When Zr2CoGe2 (space group C2/m, no. 12) is calculated with OFR2 (remark: doubtful: it includes the strain energy of another functional's geometry), the formation energy is -0.8 eV/atom.
When IrGe (space group P21/c) is calculated with PET-OMat-S (machine-learned potential), the formation energy is -0.2 eV/atom. In experiments on IrGe (Pnma), the formation enthalpy is -66.21 kJ/mol (direct synthesis calorimetry).
We ran BLYP on Ti4Ge3O (space group Cmmm, no. 65) (remark: doubtful: it includes the strain energy of another functional's geometry) and found that its formation energy is -0.7 eV/atom.
When ScSiIO6 (space group P312, no. 149) is calculated with DFT-r2SCAN (remark: doubtful: two programs disagree under PBEsol), the formation energy is -1.8 eV/atom.
We ran rVV10 on CI2Se4 (space group Pna21) (remark: doubtful: it relaxed to a cell whose proportions differ from the given one's by over 8%) and found that its formation energy is 0.1 eV/atom.
When K2BaSiSe4 (space group I-42m, no. 121) is calculated with DFT-r2SCAN, the formation energy is -1.4 eV/atom.
When Sc2TiO3 (space group P-3m1, no. 164) is calculated with TM (remark: doubtful: it includes the strain energy of another functional's geometry), the formation energy is -2.8 eV/atom.
When titanium digermanide (space group I4/mmm, no. 139) is calculated with PET-OMAD-S (machine-learned potential), the formation energy is -0.4 eV/atom.